[revTPSS] B2 ScPt (Pm-3m): heat of formation = -1.16 eV atom⁻¹; vs experiment: formation enthalpy = -209.6 kJ/mol